First-principles data

## LaScNi2Ga2 in P-3m1, (10-10) surface, 7.4 Å film
HSE06 results
theoretical E_gap: 0.0 eV

## Pd₂NiSn₄ in R-3m, (10-11) surface plane, film thickness 14.4 Å
HSE06 results
theoretical E_gap: 0.0 eV

## Ti₈ZnSb₂ in C2/m
r2SCAN results
theoretical E_gap: 0.0 eV

## Ba₂AuSe in Pmmn, (010) surface plane, film thickness 13.1 Å
HSEsol results
theoretical E_gap: 0.0 eV

## SrAgBi in F-43m, (110) surface plane, film thickness 10.0 Å
HISS+SOC results
theoretical E_gap: 0.6 eV

## InAl3BAs5 in R3m, (11-20) surface, 5.9 Å film
r2SCAN results
theoretical E_gap: 0.3 eV

## RbAg₂Cl₃, (010) film, slab thickness of about 8 Å, indexed in the ordered cell, Ag atoms nearest the surface replaced with Cu
HISS results
theoretical E_gap: 3.0 eV

## LaRhSiN in P4/nmm, (100) surface plane, film thickness 7.9 Å
LDA results
theoretical E_gap: 0.0 eV

## MgScAu2 in P63/mmc
HSE06 results
theoretical E_gap: 0.0 eV

## Nb₃V₃CoRh in R3
LDA (VWN) results
theoretical E_gap: 0.0 eV

## RaMgPH in P3m1
SCAN0 results
theoretical E_gap: 3.6 eV

## Li₄CaSb₂ in R-3m, (11-20) surface plane, film thickness 9.3 Å
HISS+SOC results
theoretical E_gap: 1.7 eV

## Y₅InTe₄ in I4/m, (001) surface plane, film thickness 9.1 Å
HSE06 results
theoretical E_gap: 0.0 eV

## HfTaAg in P4/nmm, (110) surface plane, film thickness 14.4 Å
HSE06 results
theoretical E_gap: 0.0 eV

## SbGaTe3 in P21/m, sheet, 2 layers
HSE06+D3 results
remark: doubtful: the cell may not be fully relaxed
theoretical E_gap: 0.6 eV

## MgSnFeF₆ in C2
HSE06 results
remark: doubtful: the k-points may have missed a band edge, or a crossing of bands
theoretical E_gap: 3.8 eV

## Cs3K2AgSb2 in R-3m
LDA results
theoretical E_gap: 0.8 eV

## 2H-CdI₂, sheet, 3 layers thick
r²SCAN+rVV10 results
theoretical E_gap: 2.8 eV
experiment: CdI2 (P-3m1): band gap = 3.48 eV (an indirect gap, at 77 K, by optical absorption, on a single crystal)

## NbRu3Ni2Al4 in Amm2
HISS results
theoretical E_gap: 0.0 eV

## Y₄InSnC₂ in P-6m2
PBEsol results
theoretical E_gap: 0.0 eV

## Y2ZnSn in P21/m, (100) surface, 11.2 Å film
HSE06 results
theoretical E_gap: 0.0 eV

## HfZr₂S₆ in R-3, sheet, 1 ML
HSE06+D3 results
theoretical E_gap: 2.0 eV

## MoPAs in Cmc21, (010) surface, 17.2 Å film
LDA results
theoretical E_gap: 0.0 eV

## CoPtCuAl₅ in P4mm, (110) surface plane, film thickness 4.0 Å
PBEsol+DMFT results
theoretical E_gap: 0.0 eV